* orthorhombic intermetallic TiV₂Sn [Ama2, orthorhombic]: DFT-r2SCAN average volume per atom 16 A^3/atom
* tetragonal intermetallic Ti₂AuNi₃Al₂ [P4̄m2, tetragonal]: DFT-HSE06 average volume per atom 14 A^3/atom
* AlB2-type scandium diboride, -1.5% axial strain in the [0001] direction: DFT-PBEsol average volume per atom 10 A^3/atom [experiment: unstrained ScB2 (P6/mmm): volume 10.08 Å³/atom (diffraction)]
* tetragonal magnesium boronitride [P4/mmm, tetragonal]: DFT-HSE06 average volume per atom 11 A^3/atom [experiment: Mg3BN3 (P63/mmc): volume 12.46 Å³/atom (diffraction)]
* tetragonal intermetallic MnFe₂Co₃ [P4/mmm, tetragonal], biaxially strained by +1.2% in the (110) plane: MACE-MPA-0 (machine-learned potential) average volume per atom 12 A^3/atom
* tetragonal Sc₂Sr₃O₅Se [P4/mmm, tetragonal]: MACE-MPA-0 (machine-learned potential) average volume per atom 17 A^3/atom
* hexagonal WTiCAs [P6̄m2, hexagonal]: r2SCAN-L average volume per atom 13 A^3/atom
* monoclinic C₃BrN [P2₁/m, monoclinic], under 1 GPa pressure: HSE06+D3 average volume per atom 18 A^3/atom
* MnGaGe [P4/nmm]: HISS (remark: doubtful) average volume per atom 18 A^3/atom
* monoclinic InHg₂AgTe₃Se [Cm, monoclinic]: DFT-r2SCAN average volume per atom 33 A^3/atom
* BaSr3Ga4In4 [Pm]: DFT-HSE06 average volume per atom 28 A^3/atom
* tetragonal Cu₄BP [P4/mmm, tetragonal]: DFT-r2SCAN average volume per atom 12 A^3/atom